DFT results

Task: estimate the DFT (PBEsol) result for Sn2Hg2SeTe3 (space group Cmmm, no. 65).
Answer: cell volume per atom 28 Å^3/atom

Q: What does r2SCAN+rVV10 give for rock-salt CaO (space group Fm-3m) (-2.4% uniaxial strain along [110])?
A: The cell volume per atom is 14 Å^3/atom.
Experiment gives unstrained CaO (Fm-3m) a volume of 13.95 Å³/atom (298 K, diffraction).

Task: estimate the DFT-LDA result for CAl4Cl6O (space group R3m, no. 160).
Answer: cell volume per atom 23 Å^3/atom

Task: estimate the DFT-LDA result for CsKZn2Sb2 (space group P-3m1).
Answer: calculated band gap 0.4 eV

Task: estimate the DFT (PBEsol) result for Mo4C3 (space group R-3m).
Answer: N(E) within ~0.2 eV of EF 0.499 states/eV per atom, VRH shear modulus G 130.7 GPa, VRH Young's modulus 340.3 GPa, c11 487.8 GPa, c12 169.7 GPa and c13 196.6 GPa

Task: estimate the r2SCAN+D4 result for CO2 (carbon dioxide) (space group Pa-3, no. 205) (at 4 GPa).
Answer: cell volume per atom 11 Å^3/atom
Experiment gives CO2 (Pa-3) at ambient pressure a volume of 14.82 Å³/atom (150 K, diffraction).

Task: estimate the DFT (PBEsol) result for VRhCoIr (space group Pmmm) (-0.8% biaxial strain in the (001) plane).
Answer: cell volume per atom 12 Å^3/atom

Q: What does DFT (PBEsol) give for Ge2N2O (space group Cmc21, no. 36) (+2% uniaxial strain along [010], other dimensions held)?
A: The calculated band gap is 2.7 eV.

Task: estimate the r2SCAN+D3(BJ) result for TiMo3Se6Te2 (space group Imm2, no. 44) (+1.5% biaxial strain in the (010) plane).
Answer: N(E) within ~0.4 eV of EF 0.403 states/eV per atom, energy difference ΔE with respect to the unstrained lattice 4.959 meV atom⁻¹ and direction-averaged in-plane stress σip (positive for tension) 2.539 GPa

Task: estimate the SCAN result for GeSnSTe (space group P4/mmm, no. 123) (at 6 GPa).
Answer: cell volume per atom 24 Å^3/atom

Task: estimate the rSCAN result for a two-dimensional crystal of BiSb3SeTe5 (remark: doubtful).
Answer: EA 4.3 eV

Task: estimate the PET-MAD-S 1.6 (machine-learned potential) result for In2SnF6 (space group Fm-3m, no. 225).
Answer: lowest zone-center optical phonon frequency (negative if imaginary) -36.98 cm-1